Calculated properties

Y$_2$Al$_3$B$_3$N$_8$ (Pm, No. 6)
functional: PET-OMat-S+D3(BJ) (machine-learned potential)
volume: 10.2 Å³ per atom

RuNiSi2 (Pmn21)
functional: PBEsol
volume: 12.6 Å³ per atom

Pb$_2$TaSnO$_6$ (P4/mmm, No. 123)
functional: PBEsol
volume: 13.6 Å³ per atom

strontium germanate (R32, No. 155)
functional: MACE-MPA-0 (machine-learned potential)
volume: 13.3 Å³ per atom
expt.: SrGeO3 (C2/c): volume 15.91 Å³/atom (293 K, diffraction)

Dy$_2$Y$_2$Co$_9$Ga$_5$ (R-3m, No. 166)
functional: PBE
volume: 15.1 Å³ per atom

Sr$_4$WFe$_3$O$_{12}$ (P4/mmm, No. 123)
functional: MACE-MPA-0 (machine-learned potential)
volume: 12.6 Å³ per atom

Nd$_2$Ni$_3$Ge$_2$ (Pmma, No. 51)
functional: PBE
volume: 18.5 Å³ per atom

GeSi$_5$ (P3m1, No. 156)
functional: PBE
volume: 20.9 Å³ per atom

CuAu$_2$TeS$_3$I (Cm, No. 8)
functional: PBE
volume: 28.8 Å³ per atom

zinc metasilicate (Ibam, No. 72), under uniaxial strain of -0.5% in the [010] direction
functional: SevenNet-0 (machine-learned potential)
volume: 14.4 Å³ per atom
expt.: unstrained ZnSiO3 (C2/c): volume 11.05 Å³/atom (diffraction)

stannite Cu2CdSnSe4 (I-42m)
functional: PBEsol
volume: 24.1 Å³ per atom
expt.: volume 24.26 Å³/atom (diffraction)

PbSrHfTiO6 (F-43m)
functional: PBE
volume: 13.3 Å³ per atom

B1 vanadium carbide, P = 12 GPa
functional: PBE
volume: 8.6 Å³ per atom
expt.: VC (Fm-3m) at ambient pressure: volume 9.14 Å³/atom (diffraction)

germanium carbide (P3m1, No. 156), biaxially strained by -4.5% in the (0001) plane
functional: r²SCAN+D3(BJ)
volume: 10.9 Å³ per atom

CdSiBi$_2$ (P3m1, No. 156)
functional: LDA
volume: 32.7 Å³ per atom

rutile MgF2 (P42/mnm)
functional: CHGNet 0.3.0 (machine-learned potential)
volume: 11.3 Å³ per atom
expt.: volume 10.87 Å³/atom (diffraction)

Sn2GeTe3 (P-3m1), -1% biaxial strain in the (11-20) plane
functional: PBEsol
volume: 28.9 Å³ per atom

Mg3Al2O6 (R3m), at 4 GPa
functional: SevenNet-l3i5 (machine-learned potential)
volume: 10.5 Å³ per atom

C$_3$Si (P-4m2, No. 115)
functional: PBEsol
volume: 7.9 Å³ per atom

cubic LaTiO3 (Pm-3m)
functional: LDA
volume: 11.7 Å³ per atom
expt.: volume 12.05 Å³/atom (diffraction)

HfSSe (P3m1, No. 156), P = 2 GPa
functional: optB88-vdW
volume: 22.8 Å³ per atom

TiGeO4 (F-43m)
functional: LDA
volume: 22.1 Å³ per atom

Ta$_3$Nb$_5$ (Pmmm, No. 47)
functional: r²SCAN
volume: 18.0 Å³ per atom

TaNb$_3$S$_4$Se$_4$ (P3m1, No. 156)
functional: GFN1-xTB (tight binding)
volume: 16.9 Å³ per atom